DFT results

the gas-phase reaction IrF → Ir + F was studied in r2SCAN-D4//PBE0-D3(BJ) (remark: not checked against measurements; spin-orbit coupling is treated only roughly), where its bond dissociation energy at 298 K (as an enthalpy) equals 398.6 kJ/mol.
Ga in place of one Al atom 4.9 Å below the Al/Sc-terminated Al3Sc(111) surface was studied in r2SCAN+rVV10 on rescaled rev-vdW-DF2 geometries (remark: the same calculation in rev-vdW-DF2 missed its lab check on pure metals), where its E<sub>form</sub>(Ga_Al) with respect to GaH<sub>3</sub>(g) − 3/2 H<sub>2</sub>(g) and solid Al equals -1.67 eV.
HfCl4 adsorbed on a full inhibitor layer of iodoethane (bound by EtI → C2H5* + I*; 1.7 per nm²), less one molecule per cell, on a-HfO<sub>2</sub> (6.7 OH/nm²) (slab cell with a surface area of 1.19 nm²) was studied in HSE06-D3(BJ)//r2SCAN+rVV10 (remark: not checked against measurements; includes a rearrangement of the surface; one patch of a glass that a learned potential made), where its adsorption energy for molecular (undissociated) adsorption, negative if favorable equals -2.72 eV.
Within HSE06, vacancy-assisted diffusion of substitutional Zr on Ga sites in alpha-gallium mononitride (path: the lowest for long-range travel, charge -2) (remark: a rival form or path lies close; not checked against measurements) is found to have a migration volume (positive if pressure raises the barrier) of 3.7 Å3, a biaxial strain sensitivity of the activation energy for migration, (001) plane, tension positive of 47 meV/%, a smallest signed change in migration barrier per unit tensile strain over all orientations, uniaxial stress along [100] of 6 meV/% and a (∂E<sub>m</sub>/∂ε)_max over orientations, uniaxial stress along [100], tension positive of 27 meV/%.
Within PBE0-D3(BJ)/SMD//B3LYP-D4, the aqueous cleavage of the Ge-O bond of GeH3-OH by HF2⁻ (3 further explicit waters, etchant at 1 mol/L, associative path) (remark: this method missed its lab check) is found to have a ΔG of the reactant complex vs. separated reactants (25 °C) of 17.7 kJ/mol, a Gibbs free energy change for forming the intermediate adduct from the separated reactants at 25 °C of 24.2 kJ/mol and a G<sub>rel</sub> of the product complex (25 °C, reference: infinitely separated reactants) of 13.5 kJ/mol.
La4C2Cl5 (Immm) (r2SCAN structure, axes a < b < c) was studied in LAK (remark: without dispersion, so weakly bound layers or chains may lie too far apart), where its areal ballistic conductance for transport normal to the (001) plane equals 0.0101 ×10¹⁵ S/m², its areal ballistic conductance for transport normal to the (100) plane equals 0.215 ×10¹⁵ S/m², its areal ballistic conductance for transport normal to the (010) plane equals 0.0615 ×10¹⁵ S/m², its areal ballistic conductance for transport normal to the (110) plane equals 0.193 ×10¹⁵ S/m², its areal ballistic conductance for transport normal to the (101) plane equals 0.210 ×10¹⁵ S/m² and its areal ballistic conductance for transport normal to the (011) plane equals 0.0561 ×10¹⁵ S/m².
Within PBEsol, off-center substitutional N at the Si site in Ni<sub>3</sub>Si (trinickel silicide) (#221) (remark: not checked against measurements) is found to have a formation energy relative to the most stable N site in the extreme Ni-rich limit, where a native defect has zero formation energy of 0.30 eV, a formation energy relative to the most stable N site in the extreme Si-rich limit, where a native defect has zero formation energy of 2.11 eV and a ΔE<sub>f</sub> relative to the most stable N site (midpoint chemical potentials) of 1.21 eV.
Within rev-vdW-DF2, CH<sub>2</sub>CHCCH<sub>2</sub>O on the (10-11) surface of ruthenium is found to have a net QTAIM charge on the adsorbate of -1.00 e, a Δφ on adsorption at 0.93 nm² per adsorbate of -0.72 eV and a highest-frequency harmonic mode of the adsorbate of 2992 cm-1.
Within rev-vdW-DF2, O adsorbed on Si-terminated IrSi(011) (axes b < a < c, the most weakly bound atom of an adsorbed layer of 5.1 O atoms/nm² (4 per cell), with the others left on the surface, most stable site) (remark: the layer reconstructs the surface, and other reconstructions may be lower; metastable, as a structure with a displaced host atom lies lower) is found to have a lowest of the three vibrational frequencies of O (host atoms fixed) of 195 cm-1, a middle of the three vibrational frequencies of O (host atoms fixed) of 344 cm-1 and a largest of the three oxygen vibration frequencies in the rigid-lattice approximation of 721 cm-1.
MoNi3 (Pmmn) (axes a < c < b) was studied in r2SCAN, where its cell length a equals 4.197 angstrom, its unit-cell edge length b equals 4.976 angstrom and its lattice constant c equals 4.420 angstrom. Experimentally, MoNi3 (Pmmn) has a = 4.228, b = 5.064, c = 4.448 Å (diffraction, on the paper's own axes).
A H interstitial (H<sub>i</sub>) in zinc-blende gallium monophosphide (lowest formation energy configuration for each q) was studied in HSE06 (remark: not checked against measurements), where its CTL (+1/-1) referenced to the valence band edge, cell volume changed hydrostatically by -1.5% equals 1.272 eV, its CTL (+1/-1) referenced to the valence band edge, cell volume changed hydrostatically by +1.5% equals 1.349 eV, its charge transition level ε(+1/-1) relative to the VBM at +2% biaxial strain in the (001) plane, most favorable defect orientation equals 1.240 eV, its ε(+1/-1) − E<sub>VBM</sub> for the lowest-energy orientation under [110] uniaxial stress at -1% strain equals 1.241 eV and its ε(+1/-1) − E<sub>VBM</sub> for the lowest-energy orientation under [110] uniaxial stress at +1% strain equals 1.299 eV.
Within HSE06 on r2SCAN geometries, an O atom (bonded to 2 Ga and 1 Zn; 2.74 Å from the defect) at interstitial H (charge -1; as a hydroxyl; nearest metals Zn at 2.5 Å, In at 2.8 Å, Ga at 2.9 Å, In at 2.9 Å and Ga at 3.5 Å) in underdense amorphous InGaZnO<sub>4</sub> of density 4.75 g/cm³ (remark: such values missed their lab check; a learned potential made the glass; it may ionize in a larger cell; metals trap two of the electrons, and in HSE06 such forms are almost never as stable as charge +1; includes a lasting rearrangement of the glass) is found to have a NQCC C_Q for ¹⁷O of 5.59 MHz.
Within HSE06, a substitutional Gd impurity at the Al site (GdAl) in w-aluminium nitride is found to have a nearest-neighbour Gd–N distance, charge state +1 of 2.17 angstrom, a Gd off-site displacement, q = +1 of 0.17 angstrom, a nearest-neighbour Gd–N distance, charge state 0 of 2.19 angstrom and a Gd off-site displacement, q = 0 of 0.05 angstrom.
the gas-phase addition MoOF4 + BH3 → MoH(BH2O)F4 was studied in transition-state theory with Eckart tunneling on PW6B95-D3(BJ)//ωB97X-D3(BJ) (remark: not checked against measurements; may be far slower at low pressure), where its log₁₀ of the second-order rate constant (cm³ molecule⁻¹ s⁻¹) in the infinite-pressure limit at 100 °C equals -16.2, its log₁₀ of the second-order rate constant (cm³ molecule⁻¹ s⁻¹) in the infinite-pressure limit at 200 °C equals -15.5, its log₁₀ of the second-order rate constant (cm³ molecule⁻¹ s⁻¹) in the infinite-pressure limit at 300 °C equals -15.0 and its log₁₀ of the second-order rate constant (cm³ molecule⁻¹ s⁻¹) in the infinite-pressure limit at 400 °C equals -14.7.
An O atom (bonded to 4 In; 2.74 Å from the defect) (the higher in shift of 2 such) at an O vacancy holding one H (charge +1; as H on metal; the missing O was bonded to 4 In; nearest metals In at 2.2 Å, In at 2.2 Å, In at 2.3 Å, In at 2.3 Å and In at 3.4 Å) in In-Ga-Zn oxide (amorphous, 10:1:1 metal atomic ratio) was studied in r2SCAN (remark: not checked against measurements; a learned potential made the glass; without the cell's charged background, about 0.2 eV higher per unit of positive charge; with the core hole its sign may differ), where its initial-state oxygen 1s core-electron binding energy minus its mean value in the film without defects equals 0.37 eV and its O 1s BE shift (initial state only, same atom, defective minus pristine) equals 0.09 eV.
Within rev-vdW-DF2//r2SCAN+rVV10, the reaction SiMe3(NMe2) → SiMe3* + NMe2* (SiMe3(NMe2) = (dimethylamino)trimethylsilane) on amorphous WO<sub>3</sub> with an OH density of 4.1 nm⁻², as a model of native W oxide (slab cell with a surface area of 1.46 nm²) (remark: r2SCAN+rVV10 missed its lab check on barriers; one patch of a glass that a learned potential made) is found to have an activation energy E<sub>a</sub> referenced to the adsorbed state of 0.85 eV and a transition-state energy relative to the separated reactants of 0.13 eV.
A Ga atom (bonded to 4 O at 1.82 to 1.90 Å) (the higher in coupling of 2 such) in In-Ga-Zn oxide (amorphous, 1:3:2 metal atomic ratio) (no defects, quench #1) was studied in r2SCAN (remark: such values missed their lab check; a learned potential made the glass), where its nuclear quadrupole coupling constant C_Q of ⁷¹Ga equals 26.8 MHz and its η (EFG) equals 0.15.
MoO2Cl2 adsorbed on Si(110), with one H on each top Si atom (1.25 nm² cell) was studied in transition-state theory on HSE06-D3(BJ)//r2SCAN+rVV10 (remark: not checked against measurements), where its log10 k<sub>des</sub> (k<sub>des</sub> in s⁻¹) for desorption of the intact molecule at 150 °C equals 11.5, its log10 k<sub>des</sub> (k<sub>des</sub> in s⁻¹) for desorption of the intact molecule at 250 °C equals 12.5 and its log10 k<sub>des</sub> (k<sub>des</sub> in s⁻¹) for desorption of the intact molecule at 350 °C equals 13.1.
Within RPBE//rev-vdW-DF2, Al(C2H5)(dmap) adsorbed on Al-terminated θ-CuAl2(001) (dmap: 1-dimethylamino-2-propoxide) (remark: the same calculation in rev-vdW-DF2 missed its lab check) is found to have a formation energy w.r.t. Al(s) + CH<sub>4</sub>(g) + H<sub>2</sub>O(g) + NH<sub>3</sub>(g) + H<sub>2</sub>(g) of 5.74 eV.
the transition state of the gas-phase oxidative addition Mo(CH2CHCH2)Cp(CO) + HCl → MoH(CH2CHCH2)CpCl(CO) (singlet pathway) was studied in ωB97X-D3(BJ), where its magnitude of the imaginary wavenumber equals 517 cm-1 and its Hirshfeld charge of the first reactant fragment equals -0.15 e.
Within rev-vdW-DF2, the Ta(110) slab with a single Zn-for-Ta substitution at 4.6 Å depth is found to have a height of the zinc atom over the uppermost atoms of the pristine surface of -4.57 angstrom, a Zn displacement from the ideal lattice site of 0.00 angstrom, a d<sub>min</sub>(Zn–Ta) of 2.86 angstrom, a Zn Bader charge of -0.52 e and a largest host-lattice atomic displacement u<sub>max</sub> of 0.05 angstrom.
the surface step CH<sub>2</sub>C(O)CHCO* + O* → CHC(O)CHCO* + OH* on the (0001) face of cobalt was studied in harmonic transition-state theory on r2SCAN+rVV10//rev-vdW-DF2 (remark: the same calculation in rev-vdW-DF2 missed its lab check on barriers), where its log10 of the forward rate constant in s⁻¹ at 200 °C, per site at unit coverages equals -1.7, its log10 of the forward rate constant in s⁻¹ at 300 °C, per site at unit coverages equals 0.9, its log10 of the forward rate constant in s⁻¹ at 400 °C, per site at unit coverages equals 2.7 and its log10 of the reverse rate constant in s⁻¹ at 300 °C, per site at unit coverages equals 6.3.
Within r2SCAN+rVV10//rev-vdW-DF2, the reaction TaCp(CO)4(g) + 3/2 [AlCl3]2(g) + 5 H2(g) → Al3Ta(s) + CpH(g) + 4 CO(g) + 9 HCl(g) (remark: this method missed its lab check, putting depositions too far uphill) is found to have an electronic energy change of the reaction, ΔE of 14.28 eV, a reaction free energy at 200 °C with each gas at 1 bar of 9.50 eV, a reaction free energy at 300 °C with each gas at 1 bar of 8.54 eV and a reaction free energy at 400 °C with each gas at 1 bar of 7.60 eV.
Within PBEsol on r2SCAN+rVV10 geometries, a wurtzite-phase Al<sub>0.67</sub>Sc<sub>0.33</sub>N(0001) layer between two platinum (111) contacts held at the same potential (8 cation planes thick, ordered alloy with zigzag chains of the rarer cation, fcc Pt strained to fit the film, abrupt single-domain model, with Al in place of all the outermost cations at its top interface, polarized toward the top interface) (remark: the same calculation in HSE06 missed its lab check) is found to have a φ<sub>Bn</sub> at the interface where P points from the electrode into the film of 1.43 eV, an E<sub>C</sub> − E<sub>F</sub> at the interface that the polarisation points towards of 1.59 eV, a p-type SBH (polarization away from the interface) of 1.32 eV and a hole SBH at the interface on the head side of the polarization vector of 1.17 eV.
Within PBE0-D3(BJ)//ωB97X-D3(BJ), the gas-phase dissociative ionization e⁻ + InMe3(PH3) → InMe3 + PH3⁺ + 2 e⁻ (remark: not checked against measurements) is found to have a thermochemical reaction threshold ΔE(0 K) of 10.05 eV.
Within PBEsol + a wind-force scattering model, the vacancy-mediated Cu self-diffusion jump in Cu<sub>2</sub>Al<sub>3</sub> (#164) (migration path of 2.85 Å, initial-to-final site vector (0.33, 0.67, 0.32) in crystal coordinates) (remark: the same calculation in r2SCAN missed its lab check; another atom leaves its site on the way; the jump passes through an intermediate minimum) is found to have a K (= Z*<sub>w</sub>·ρ, j ∥ jump direction, negative along the electron flow) of -120 micro-ohm cm.
the aqueous cleavage of the Si-O bond of Si(OH)3-OSi(OH)3 (a cluster model of SiO2) by acid hydrolysis with H3O⁺ (3 further explicit waters, etchant at 1 mol/L, associative path) was studied in ωB97M-V/C-PCM//B3LYP-D4 (remark: this method missed its lab check; the change with temperature is unreliable; probably too high, as the hydronium must stay beside the bond), where its log10 of the Eyring rate constant per bond (s⁻¹) at 80 °C and 1 M etchant equals -1.8 and its log10 of the Eyring rate constant per bond (s⁻¹) at 160 °C and 1 M etchant equals -1.0.
Within optB88-vdW//rev-vdW-DF2, the reaction SiHI3* → SiHI2* + I* on Si-terminated ZrSi2(021) (axes c < a < b) (remark: the same calculation in rev-vdW-DF2 missed its lab check; no saddle, as the path falls straight to the products) is found to have a ΔE<sub>max</sub> of the proposed path vs. adsorbed reactant of 0.08 eV and a maximum energy along the proposed reaction path, relative to the gas-phase reactant of -0.76 eV.
CHC-covered Si-terminated NiSi<sub>2</sub>(111) (lateral cell area: 1.15 nm²) was studied in r2SCAN+rVV10//rev-vdW-DF2 (remark: not checked against measurements; the surface itself rearranges; at best metastable in rev-vdW-DF2; may be far too high, as forms that rebuild the surface were set aside), where its E<sub>form</sub> per adsorbate (mean, 13.9 nm⁻², reference states CH<sub>4</sub>(g), H<sub>2</sub>(g)) equals 4.31 eV.
Within HSE06 ΔSCF on r2SCAN+rVV10 geometries, a surface O atom (bonded to Si, and to Hf of the adsorbate; 0.3 Å below the adsorbate-free surface's top heavy atom) beside the adsorbed product of the step O-HfCl3* + MeOH → O-HfCl2(OMe)* + HCl (earlier: HfCl4 binds at O-H and loses Cl as HCl) on α-cristobalite SiO<sub>2</sub>(101) surface with 4.9 single silanol groups per nm² (surface coverage 0.61 nm⁻²) (remark: its lab check passed, but had no case like this; the product may have lower forms) is found to have an O 1s core-electron binding energy (CEBE) from the adsorbate-free substrate's vacuum level on a scale anchored to one measured line of 537.09 eV and an O 1s binding energy shift relative to the substrate peak of -0.86 eV.
Within CCSD(T)//ωB97X-D3(BJ), the As(SiH<sub>3</sub>) + SiH<sub>3</sub> dissociation channel of the isolated As(SiH<sub>3</sub>)<sub>2</sub> molecule (remark: not checked against measurements) is found to have a bond strength (BDE, 0 K) of 2.59 eV.
Within r2SCAN, germanium-doped wurtzite Al<sub>0.75</sub>Sc<sub>0.25</sub>N (6.25% of the cation sites) with 2.08% compensating cation vacancies (cell and ions relaxed to zero stress, single Al<sub>32</sub>Sc<sub>12</sub>Ge<sub>3</sub>N<sub>48</sub> SQS cell) (remark: not checked against measurements) is found to have a cell length a of 3.228 angstrom and a c of 5.028 angstrom.